tetragonal NbRu by r2SCAN → atomic volume 15.8 A^3/atom [observed: volume = 15.88 Å³/atom (diffraction)]
MgInF3 [Pm-3m] by r2SCAN → calculated Kane energy at the minimum direct band gap 4.44 eV
In5P3S2Br2 [Imm2] by r2SCAN+rVV10 (remark: or more) → effective hole mass mh* along the direction of largest mass 50 m0
Ta2Pt3S8 [Pbam] by an independent-particle absorption spectrum (r2SCAN, shifted to HSE06's gap) → ε∞ (IPA) 10.76, long-wavelength birefringence in the independent-particle approximation 0.160, long-wavelength refractive index (IPA) 3.28, polarization-dependent absorption edge shift 0.20 eV, calculated absorption onset relative to the band gap 0.22 eV
NbNBr2 [Imm2] by r2SCAN+rVV10 → calculated bandgap energy 0.41 eV
Mg(BF4)2 [P1] by r2SCAN+rVV10 (remark: without LO-TO splitting) → maximum zone-center phonon frequency (no LO-TO splitting) 1243 cm^-1
NaVWO6 [Cc] by r2SCAN → atomic volume 14.3 A^3/atom
delafossite CuScO2 [R-3m], gap: HSE06, wavelength: 589, thickness: 500 by r2SCAN+rVV10 with independent particles and HSE06's gap → ε∞ (IPA) 4.85